Computed values

| Compound | Symmetry | System | Functional | Remark | E_vac − E_VBM [eV] | experiment |
|---|---|---|---|---|---|---|
| ReSeTe | P-1 | nanosheet, thickness of 2 layers | rVV10 | - | 4.96 | - |
| PtOF2 | - | Cl substituting for F (2-fold site) in a sheet, 1 in 16 | GGA-PBEsol | doubtful: the cell isn't fully relaxed | 8.21 | - |
| BaSrMgAs2(1 0 0) surface | Cmc2_1 | 9.0-Å-thick slab | r²SCAN | - | 3.51 | - |
| NbSe2IBr | P-1 | nanosheet, thickness of 2 layers | r²SCAN+D3(BJ) | - | 5.39 | - |
| BaAlGeF(1 0 1) surface | P4/nmm | 11.6-Å-thick slab | HSE | - | 2.25 | - |
| Sn4GeSSe9 | Cm | nanosheet, layer count 1 | r²SCAN+D3(BJ) | doubtful | 6.20 | - |
| CdHg2SSe2(1 0 0) surface | Cmc2_1 | 19.2-Å-thick slab | GGA-PBEsol | - | 5.49 | - |
| NaCuC2 | P4/mmm | (110) surface, 15.8 Å film | r²SCAN+rVV10 | - | 5.31 | - |
| InGaNSb | Pmn21 | (100) surface, 5.7 Å film | GGA-PBEsol | - | 4.99 | - |
| Al3B2As5(11-20) surface | R3m | 5.6-Å-thick slab | r²SCAN | - | 4.61 | - |
| Rb2K2BeAs2 | - | thin (11-20)-oriented layer, thickness t ≈ 8 Å (ordered-cell indices) | HISS | - | 3.07 | - |
| Ga3NPSb(11-20) surface | P3m1 | 5.6-Å-thick slab | DFT-LDA | - | 4.93 | - |
| zinc molybdate (ZnMoO4) | P2/c | (0 0 1) surface plane, 9.7-Å-thick slab | r²SCAN | - | 8.05 | - |
| ordered InSe0.75S0.25 | - | nanosheet | HSEsol+SOC | doubtful | 6.56 | - |
| Pb3Sn2S4Se(1 0 0) surface | I4mm | 8.3-Å-thick slab | optB88-vdW | doubtful: the cells may differ in a second way, such as a distortion that only some of them made, so their differences needn't come from the stated change | 4.47 | - |
| tin dioxide (SnO2) | Pnma | (0 0 1) surface plane, 11.3-Å-thick slab | vdW-DF2 | - | 8.29 | SnO2 (rutile, P42/mnm): ionisation energy 8.5 eV |
| K2NaIrH6(1 1 0) surface | Fm-3m | 11.3-Å-thick slab | r²SCAN+SOC | - | 3.92 | - |
| BaAgInP2 | C2/m | (110) surface, 8.1 Å film | HSE12 | - | 3.81 | - |
| Ra2PbTeO6(1 1 0) surface | Fm-3m | 12.3-Å-thick slab | GGA-PBEsol | doubtful: the cell isn't fully relaxed | 5.14 | - |
| zinc selenide (ZnSe) | P4_2/mnm | (1 0 0) surface plane, 10.3-Å-thick slab | r²SCAN | - | 6.04 | ZnSe (F-43m): ionisation energy 6.82 eV (vacuum-cleaved surface) |
| AsSeCl | P3m1 | nanosheet, layer count 1 | DFT-LDA | doubtful | 5.71 | - |
| CsCdTlCl6(11-20) surface | P312 | 13.6-Å-thick slab | HSE | - | 8.18 | - |
| SiTe2 | P21/c | sheet, 2 layers | HSE06+D3 | - | 5.59 | - |
| Mg2Nb2O7(1 1 0) surface | C2/m | 5.2-Å-thick slab | mTASK | - | 7.34 | - |